Experiment gives SiO2 (P42/mnm) a volume of 7.75 Å³/atom (diffraction). LDA predicts that stishovite (silica) (P4_2/mnm, No. 136) has a volume of 7.7 Å³/atom.

PET-OMAD-S (machine-learned potential) gives cubic Cs4I3Br (Im-3m, No. 229) a volume of 43.9 Å³/atom.

In experiments on MgS (Fm-3m), the bulk modulus is 78.9 GPa (powder, high-pressure equation of state). PET-OMAD-S (machine-learned potential) gives rock-salt magnesium sulfide (Fm-3m, No. 225) a bulk modulus of 71 GPa.

When unstrained Sr2TiO4 (I4/mmm) is measured, the band gap is 3.52 eV (powder, 295 K, diffuse reflectance). PBE0 gives Ruddlesden-Popper Sr2TiO4 (I4/mmm) (-1.5% uniaxial strain along [001], other dimensions held) a computed band gap of 4.24 eV.